First-principles data

GeSi5 in Cm, No. 8, +1.2% biaxial strain in the (001) plane; GFN1-xTB (tight binding); calculated bandgap energy: 0.39 eV
Ge2ZrSiO6 in Pmm2, No. 25; r2SCANh; calculated bandgap energy: 2.68 eV
KYF4 in R-3m; PBE; calculated bandgap energy: 7.11 eV
cassiterite (tin(IV) oxide), at 4 GPa; HSE06; calculated bandgap energy: 2.93 eV [measured: SnO2 (P42/mnm) at ambient pressure: band gap 3.6 eV (300 K, optical)]
ReWS4 in Pm, No. 6; rSCAN; calculated bandgap energy: 0.00 eV
Zr5CN4 in R-3m, No. 166, at 2 GPa; PBEsol; calculated bandgap energy: 0.00 eV
tetragonal perovskite potassium metaniobate, +2% uniaxial strain along [100]; TPSS; calculated bandgap energy: 1.58 eV
SnSi2O6 in C222, No. 21; PBEsol; calculated bandgap energy: 3.08 eV
CrFeIr4Ge2 in R-3m, No. 166; r²SCAN; calculated bandgap energy: 0.00 eV
Ti2GeSi3 in Aem2; LDA; calculated bandgap energy: 0.00 eV
In2Al3PAs4 in Cm; PBE; calculated bandgap energy: 0.83 eV
Ga2AlN3 in P3m1, No. 156, -1.5% biaxial strain in the (0001) plane; HSE06@PBE; calculated bandgap energy: 3.76 eV [measured: Ga2AlN3 (alloy, P63mc): band gap 4.09 eV (film, photoluminescence peak)]
ordered CaZr0.5Ti0.5O3 in P4mm, No. 99, on the lattice of Sr2ZrTiO6; PBEsol; calculated bandgap energy: 1.98 eV
ZrMoSi2 in Pmm2, No. 25, on the lattice of TiMoSi2; LDA; calculated bandgap energy: 0.00 eV
SiC in P3m1, +1.5% biaxial strain in the (0001) plane; GW (G₀W₀@PBEsol); calculated bandgap energy: 2.56 eV [measured: unstrained SiC (phase not stated): band gap 3.26 eV]
ordered GaP0.4As0.4Sb0.2 in Cm, No. 8, +2% biaxial strain in the (001) plane, other dimensions held; HSE06@PBE; calculated bandgap energy: 1.03 eV
Ru2IrNi in Pmm2, No. 25, +1.5% uniaxial strain along [100]; PBEsol; calculated bandgap energy: 0.00 eV
MnRh2Lu in Fm-3m, No. 225; r2SCAN+rVV10; calculated bandgap energy: 0.00 eV
CaHgSnSe3 in P-6, No. 174, on the lattice of CaHgGeSe3; HSE06; calculated bandgap energy: 0.68 eV
Cd5HgSTe5 in Cm, No. 8; PBE0@PBE; calculated bandgap energy: 1.75 eV
Hf2NiCu in Amm2, No. 38, +1% biaxial strain in the (001) plane, other dimensions held; PBE; calculated bandgap energy: 0.00 eV
ordered Ga0.25Al0.75N in Cm, No. 8, -1.5% biaxial strain in the (001) plane, other dimensions held; HSE06@PBE; calculated bandgap energy: 5.12 eV [measured: Ga0.25Al0.75N (alloy, P63mc): band gap 5.2 eV (film, doped, 295 K, photoluminescence)]
ordered SrZr0.5Ti0.5O3 in I4/m, No. 87; LDA; calculated bandgap energy: 2.64 eV
TaWC2 in P4/mmm, No. 123, on the lattice of TaNbC2; PBE; calculated bandgap energy: 0.00 eV
tetragonal monostrontium ruthenate in I4/mcm, No. 140, +1.5% biaxial strain in the (110) plane; PBEsol; calculated bandgap energy: 0.00 eV [measured: unstrained SrRuO3 (Pnma): band gap 0 eV (a metal, no gap)]
BaCdAsF in P4/nmm, +3% uniaxial strain along [001], other dimensions held; PBE0@PBE; calculated bandgap energy: 2.45 eV
ZrVSe2Te2 in Pm, +2.25% shear strain between [010] and [001]; PBE+D3(BJ); calculated bandgap energy: 0.00 eV
rutile germanium(IV) oxide, +0.5% biaxial strain in the (001) plane; HSE06; calculated bandgap energy: 3.13 eV [measured: unstrained GeO2 (rutile, P42/mnm): band gap 4.68 eV]
VPtS4 in P2/m, No. 10, on the lattice of VPtSe4; PBE; calculated bandgap energy: 0.00 eV
SrZrO3 (strontium zirconium trioxide) in Imma, No. 74; r²SCAN; calculated bandgap energy: 4.09 eV
CaBr2 (calcium dibromide) in Pnnm, No. 58, on the lattice of CaCl2; PBE; calculated bandgap energy: 4.32 eV
ordered WS1.75Se0.25 in P3m1, No. 156, -1% biaxial strain in the (0001) plane; HSE06@PBE; calculated bandgap energy: 1.23 eV